Computed values

Formula, Space group, Case, Method, Volume [Å³ per atom], measured
Ba₃RuO₅, "P4/mmm, no. 123", -, r²SCAN, 16.7, -
ordered Sr₀.₅Ca₀.₅AuAs, "Imm2, no. 44", -, r²SCAN, 24.1, -
Ir2MnGa, Fm-3m, -, r²SCAN, 13.9, -
TaPtTe₃, "C2/m, no. 12", -, r2SCAN+rVV10, 27.2, -
ZnBe₂Se₃, "P6₁, no. 169", -, r2SCAN+rVV10, 18.7, -
ordered In₀.₂₅Al₀.₇₅N, "P2₁, no. 4", -, r²SCAN, 11.5, -
RuOs₂Ir, "Amm2, no. 38", -, r²SCAN, 13.9, -
WSi₂O₇, "P4bm, no. 100", -, r2SCAN+rVV10, 14.8, -
ordered Ba₀.₅Ca₀.₅TcO₃, "R3, no. 146", -, r²SCAN, 12.5, -
Ba₂Pb₂NiFe₂O₈, "I4/mmm, no. 139", -, r2SCAN+U+rVV10, 15.3, -
Co₂Ru₅, "C2/m, no. 12", -, r²SCAN, 12.8, -
Cu₂O(SO₄), "I4₁/amd, no. 141", -, r2SCAN+U, 10.9, Cu2O(SO4) (C2/m): volume = 11.94 Å³/atom (diffraction)
B2 GdAl, -, -, r²SCAN, 24.0, -
Cr2Ga3Si, P4mm, -, r²SCAN, 15.5, -
Nb₄Si₃, "C2/c, no. 15", -, r²SCAN, 15.8, -
Rh₅As₂, "R3̄, no. 148", -, r2SCAN+rVV10, 15.4, -
Y₂FeNi, "I4₁md, no. 109", -, r²SCAN, 21.3, -
YPdSbO₅, "Pbam, no. 55", spin polarisation off, r²SCAN, 12.6, -
TiNbCrMnNi, "P4/mmm, no. 123", -, r²SCAN, 13.6, -
orthorhombic LaVO₃, -, -, r²SCAN, 12.1, volume = 12.11 Å³/atom (diffraction)
NbP₂, "C2/m, no. 12", -, r²SCAN, 16.1, -
La₂WO₅(O₂), "Pbca, no. 61", -, r2SCAN+rVV10, 13.1, -
LaLuCu₂O₆, "Pmn2₁, no. 31", -, r2SCAN+U, 11.9, -
Ni₇Fe₂₂O₄₀, "P1̄, no. 2", -, r2SCAN+U, 10.6, -